Calculated properties

When SrZrO3 (Pnma) is measured, the volume is 13.79 Å³/atom (diffraction). According to MACE-MPA-0+D3(BJ) (machine-learned potential), tetragonal perovskite SrZrO$_{3}$ has a volume of 14.2 Å³ per atom. At the HSE03 level, rhombohedral Ta$_{5}$Nb$_{2}$Co$_{6}$(10$\bar{1}$1) (R$\bar{3}$m, No. 166) (film 4.2 angstroms in thickness) shows a magnetization M of 0.53 μ_B/atom. At the r2SCAN+SOC level, a neutral La-on-Al antisite (4-fold site) in La2AuZn4Al3 (P-4m2) (30-atom cell, from the pure elements) (remark: doubtful: it includes the strain energy of another functional's geometry) shows an E$_{form}$ of 0.95 eV. At the optB88-vdW level, FeSi-type RuGe shows a volume of 14.9 Å³ per atom. According to PET-OMat-S (machine-learned potential), triclinic TaW (P$\bar{1}$, No. 2) has a formation energy from the elements of -0.07 eV atom⁻¹. According to r2SCAN+rVV10, $\mathrm{Cd_{Ag}}$ (next to 12 Ag) in tetragonal Ag$_{3}$Cu$_{2}$ (P4/mmm, No. 123) (substitution level 1/24) has a substitution energy of -0.26 eV. According to optPBE-vdW, neutral $\mathrm{Va_{Mo}}$ (site 1 of 3) in tetragonal Ta$_{3}$Mo$_{3}$C$_{4}$ (P4mm, No. 99) (40-atom cell, chemical potentials of the pure elements) (remark: doubtful: it includes the strain energy of another functional's geometry) has an E$_{form}$ of 2.60 eV. At the r2SCAN+rVV10 level, the (010) surface of Mg2C3 (C2/m) (9.3 Å film) shows an electron affinity (EA) of 2.28 eV.